Formula, Space group, Functional, Remark, Result, measured
triclinic ordered Hg₀.₃₁₂₅Cd₀.₆₈₇₅P₂, P1, r²SCAN+rVV10, -, rigidity modulus 28 GPa; tensile modulus 74 GPa, -
kesterite-type InZn₂CuS₄, -, hybrid DFT (HSE06), -, calculated minimum vertical gap between the valence and conduction bands 2.02 eV; calculated electronic band gap E_g with SOC included 2.01 eV, -
cubic ZnLi₂F₄, Fd-3m, "a hybrid's calculation of manganese's light (HSE06 ΔSCF on r²SCAN+U's structure, scaled to measurement)", -, photon energy of Mn(II) emission 2.52 eV, -
monoclinic Fe₂₄TeS₄₇, Pm, HSEsol, -, net spin moment 0.00 μB per atom, -
C54 titanium disilicide, Fddd, DFT (r2SCAN), -, Wulff shape elongation 1.07; particle flatness (Wulff model) 1.17; area fraction of the dominant facet family in the Wulff shape 57 %; area-weighted mean surface energy from the Wulff construction 1.75 J m⁻²; formation energy of a 5-nanometer particle -0.329 eV per atom; particle sphericity from the Wulff construction 0.94, -
rhombohedral PtCdO₃, R-3, DFT (r2SCAN), -, net spin moment 0.00 μB per atom, -
tetragonal Ag₃VO₄ (silver orthovanadate), I-42m, DFT (r2SCAN), -, volume 15.2 Å^3/atom, "Ag3VO4 (C2/c): volume 14.58 Å³/atom (100 K, diffraction)"
hexagonal SnRaO₃, P6₃/mmc, "r²SCAN (on a learned potential's structures, which DFT didn't relax again where its forces were small, with any size correction from that potential's own relaxations)", -, migration energy E_m of Cu_i along the easiest route 2.49 eV, -
tetragonal Rb₁₁SbTe₄, I4/m, hybrid DFT (HSE06), -, calculated minimum vertical gap between the valence and conduction bands 1.29 eV; calculated electronic band gap E_g with SOC included 1.14 eV, -
trigonal La₃GeTe₂, P-3m1, r²SCAN+D4, -, rigidity modulus 32 GPa; tensile modulus 81 GPa, -
monoclinic ordered W₀.₅Mo₀.₅S₂, Pm, vdW-DF3-opt2, -, barrier height for layer gliding 2.06 meV Å⁻², -
tetragonal ZnMgSi₂As₄, I-4, r²SCAN+rVV10, -, mass per unit volume 4.16 g/cm^3; signed distance to the hull of all other phases (positive above) 13 meV per atom; atomisation energy per atom 3.50 eV per atom, -
monoclinic Hf₃Sc₂N₆, C2/m, DFT (r2SCAN), -, rigidity modulus 142 GPa; tensile modulus 344 GPa, -
monoclinic Ti₃₁TmC₃₂, C2/m, DFT (r2SCAN), 4f levels left out, calculated band-gap energy 0.00 eV, -
hexagonal Ga₃MnHf₅, P6₃/mcm, DFT (r2SCAN), -, rigidity modulus 69 GPa; tensile modulus 176 GPa, -
Ca5Y4Ge10, Cmmm, DFT (PBEsol), -, rigidity modulus 43 GPa; tensile modulus 106 GPa, -